Calculated properties

Crystal	Symmetry	Case	measured	Functional	Remark	Formation enthalpy [eV per atom]
NaAg2PS4	P-421m, no. 113	-	-	LDA	-	-0.45
sillimanite (Al2SiO5)	-	-	formation enthalpy -619.8 kcal/mol (sillimanite, 298 K)	MACE-MPA-0+D3(BJ) (machine-learned potential)	-	-3.16
ordered Ba0.5Sr0.5NbO3	P4/mmm, no. 123	-	-	PBE	-	-2.83
Si2NbTa2C5	Imm2, no. 44	-	-	r2SCAN	-	-0.09
ordered Mg0.75Cd0.125Zn0.125O	C2/m, no. 12	-	-	vdW-DF	-	-2.55
Mo3Se2S4	-	two-dimensional (2D) nanosheet	-	r2SCAN	doubtful: it includes the strain energy of another functional's geometry	-0.91
CoMnP2O8	P21/m, no. 11	-	-	PBE+U	-	-2.26
ScYN2	P4/mmm, no. 123	-	-	PBEsol	-	-1.90
ZrTaNb2N4	P3m1, no. 156	-	-	PET-MAD-S 1.6 (machine-learned potential)	-	-1.48
Hg4Se3Te	Pmm2	-	-	LDA	-	-0.18
L12 Ag3Au	-	-	-	WC	-	-0.04
Cu3Au-type ScPt3	-	-	formation enthalpy -380 kJ/mol, or -0.98 eV/atom	PBEsol	-	-1.08
FePd3Ni3Al	P-4m2, no. 115	-	-	optB86b-vdW	doubtful: it includes the strain energy of another functional's geometry	-0.26
ordered Mg0.5Cd0.5O	P4/mmm, no. 123	-	-	PBE	doubtful: it includes the strain energy of another functional's geometry	-1.70
HfZr2SiO8	Pmmm	-	-	r2SCAN	-	-3.38
TaPbSe2S2	-	two-dimensional (2D) nanosheet	-	PBEsol	-	-0.52
SnSi4C5	R3m	-	-	PET-MAD-S 1.6+D3(BJ) (machine-learned potential)	-	-0.02
zeta-FeZn13	-	-	-	PET-OMat-S (machine-learned potential)	-	-0.04
CdSc2SnO6	P-6m2, no. 187	-	-	SCAN	doubtful: it includes the strain energy of another functional's geometry	-2.49
Al2AgCuCl8	P-4, no. 81	-	-	PBE	-	-1.22
YPdSn	F-43m	-	-	r2SCAN	-	-0.94
Y2Sc2InN5	P1, no. 1	P1 chemical order, 63% hetero-pairs	-	LDA	doubtful: it includes the strain energy of another functional's geometry	-1.70
IrRuGe2	Pmc21	-	-	LDA	doubtful: it includes the strain energy of another functional's geometry	-0.28
ZnSiO3	Ibam, no. 72	C2/c starting geometry	ZnSiO3 (phase not stated): formation enthalpy -1260 kJ/mol (298 K)	r2SCAN	doubtful: it includes the strain energy of another functional's geometry	-2.48
AlNO4	I-4, no. 82	-	-	PBE	doubtful: it includes the strain energy of another functional's geometry	-0.97
ordered SrHf0.5Ti0.5O3	P4/mcc, no. 124	-	-	PBEsol	-	-3.38
GeVCSn	Pmm2	-	-	PBE	-	0.53
BiTlSe2	R-3m, no. 166	-	-	PET-OMat-S (machine-learned potential)	-	-0.45
ordered WS0.25Te1.75	P3m1, no. 156	-	-	rev-vdW-DF2	-	-0.13
Sr3RuFeO6	R-3c, no. 167	-	-	PBE+U	-	-2.44
Y2Sc3N5	R-3m	-	-	PBEsol	-	-1.96
TiIrAl2	I4/mmm	-	-	PBE	-	-0.60